Computed values

Task: estimate the DFT-PBEsol result for the (10-11) surface of Cu2Sb3 (R-3c) (5.6 Å film).
Answer: mean distance to the nearest neighbour 2.545 Å, distance between the film's outermost nuclei 4.065 Å and shortest distance between two atoms 2.451 Å

Task: estimate the PBEsol+DMFT result for Ta2Pd3 (I4/mmm).
Answer: largest lasting moment of a d shell in the paramagnet 0.029 μB and largest instantaneous moment of a d shell 0.825 μB

Task: estimate the SOGGA result for the (11-20) surface of Ti2PtNiAl2 (P-6m2) (8.7 Å film) (remark: doubtful: it includes the strain energy of another functional's geometry).
Answer: surface energy 2.20 J/m²

Q: What does DFT-HSE06 give for neutral antisite Si on the Sc sublattice (Si(Sc)) in V-phase Sc2AlSi2 (30-site supercell)?
A: The density of states within about 0.4 eV of the Fermi level is 0.299 states/eV per atom.

Q: What does TASK give for an ultrathin sheet of monoclinic In5GaTeSe5 (Cm) (2L) (remark: doubtful)?
A: The electron affinity is 3.71 eV.

Task: estimate the GAM result for orthorhombic ordered Mg0.25Hg0.75Se0.25Te0.75 (Pmm2).
Answer: shear modulus (Hill average) 12.36 GPa, Young's modulus (Hill average) 32.46 GPa, highest zone-centre vibration of the computed cell 218.1 cm⁻¹, Poisson's ratio (Hill average) 0.313, longitudinal speed of sound in a polycrystal 2.705 km/s and transverse speed of sound in a polycrystal 1.412 km/s

Q: What does PET-OMAD-S (machine-learned potential) give for S substituting for N in SrTaNO2 (P4mm) (1 in 6)?
A: The substitution energy is -0.05 eV.

Task: estimate the B1WC result for the neutral Pb vacancy (V(Pb)) in orthorhombic PbTi2O5 (Pmmn) (32-site supercell).
Answer: calculated widest gap near the Fermi level 2.083 eV and calculated gap between filled and empty levels 2.083 eV

Q: What does PET-MAD-S 1.6 (machine-learned potential) give for monoclinic Ca2Cu2Ga (C2/c)?
A: The lowest optical phonon at the zone centre (negative if imaginary) is 78.33 cm⁻¹.

Task: estimate the GAM result for an orthorhombic Cu2GeS2Se(010) slab (Imm2) (16.8 Å slab).
Answer: ionization energy 4.64 eV

Q: What does DFT-r2SCAN give for a tetragonal V8Au(101) slab (I4/mmm) (5.8 Å slab)?
A: The calculated band gap is 0.00 eV.

Task: estimate the SevenNet-l3i5 (machine-learned potential) result for a cubic InNiSb(110) slab (F-43m) (10.9 Å slab).
Answer: surface energy 0.60 J/m²

Q: What does PET-OMat-S (machine-learned potential) give for orthorhombic RbKCuAs (Ama2)?
A: The formation energy is -0.32 eV per atom.

Q: What does DFT (LDA) give for substitutional Si on the Al site (Si(Al)) in trigonal ordered In0.5Ga0.25Al0.25As (P3m1) (1 out of 4) (remark: doubtful: it includes the strain energy of another functional's geometry)?
A: The substitution energy is 1.47 eV.

Task: estimate the optB88-vdW result for an orthorhombic ordered Mg0.5Cd0.5Te(110) slab (Pmn21) (11.9 Å slab).
Answer: calculated smallest direct gap 1.759 eV

Task: estimate the optB88-vdW result for a tetragonal Zr4IrGa(100) slab (I422) (16.5 Å slab) (remark: doubtful: it includes the strain energy of another functional's geometry).
Answer: surface energy 2.05 J/m²

Q: What does r2SCAN+SOC give for orthorhombic Nb3TaC3 (Cmcm)?
A: The calculated band gap is 0.00 eV.

Task: estimate the MACE-MPA-0 (machine-learned potential) result for the (110) surface of Rb2TcCl2I4 (C2/m) (12.2 Å film).
Answer: surface energy 0.02 J/m²

Q: What does rVV10 give for B substituting for Cu in CuSiO3 (Pmma) (1 in 8) (remark: not the ground state)?
A: The substitution energy is -0.41 eV.

Q: What does DFT-r2SCAN give for a rhombohedral Zr6Fe7(10-11) slab (R-3m) (12.7 Å slab) (remark: doubtful)?
A: The work function is 3.51 eV.

Q: What does r2SCAN+D3(BJ) give for monoclinic Sb6S3Se2Te4 (Cm)?
A: The hole mass (harmonic mean over directions) is 0.245 m_e.

Task: estimate the AM05 result for substitutional Co on the Fe site (Co(Fe)) (site 1 of 3) in tetragonal Fe6Pt3PdNi2 (P4/mmm) (8.33% Co substitution).
Answer: density of states within about 0.4 eV of the Fermi level 0.848 states/eV per atom, spin polarisation near the Fermi level -49.09 %, net spin moment of the cell 37.69 μB and largest spin moment on one atom 2.836 μB

When As2Se3 (P21/c) is measured, the volume is 25.62 Å³/atom (diffraction).
Task: estimate the DFT (LDA) result for trigonal diarsenic triselenide (As2Se3) (P-3m1).
Answer: volume 22.2 Å³ per atom

Q: What does DFT-PBEsol give for tetragonal MgAl2SnAs4 (I-42m) (remark: doubtful: two programs disagree under PBEsol)?
A: The volume is 25.1 Å³ per atom.

Task: estimate the DFT-PBEsol result for the (100) surface of RbK2NbO4 (I-42m) (14.8 Å film).
Answer: surface energy 0.41 J/m²

Task: estimate the HISS result for an ultrathin sheet of SbSeCl.
Answer: ionization energy 6.66 eV

Q: What does DFT-r2SCAN give for monoclinic CaNi3Sb2 (C2/m)?
A: The volume is 18.6 Å³ per atom.

Task: estimate the MACE-MPA-0+D3(BJ) (machine-learned potential) result for trigonal Sb4TeSe3Br4 (P3m1).
Answer: elastic constant C44 9.13 GPa, highest zone-centre vibration of the computed cell 196.4 cm⁻¹, energy of mixing from SbTeBr and SbSeBr in the P3m1 structure 3.750 meV/atom and Poisson's ratio (Hill average) 0.297

Task: estimate the DFT-HSE06 result for triclinic Mg5Zn7Ge6O24 (P1) (remark: doubtful: it includes the strain energy of another functional's geometry).
Answer: energy of mixing from Zn2GeO4 and Mg2GeO4 in the R-3 structure -2.557 meV/atom

Task: estimate the rev-vdW-DF2 result for neutral interstitial Se (Se(i)) in triclinic K2B2Se7 (P-1) (vs. pure elements, 44 atoms/cell) (remark: doubtful: it includes the strain energy of another functional's geometry).
Answer: formation energy 0.88 eV

Task: estimate the DFT-HSE06 result for substitutional Al on the Ge site (Al(Ge)) (site 2 of 3) in monoclinic ordered Sn0.25Ge0.75Te (Pm) (1 out of 12).
Answer: calculated gap between filled and empty levels 0.000 eV

Q: What does DFT-HSE06 give for neutral antisite Ti on the Pd sublattice (Ti(Pd)) in rhombohedral Ti2PdN (R-3m) (28-site supercell) (remark: doubtful: the average over energy may be far from the value at the Fermi level itself, and can even change the other way)?
A: The density of states within about 0.4 eV of the Fermi level is 0.466 states/eV per atom.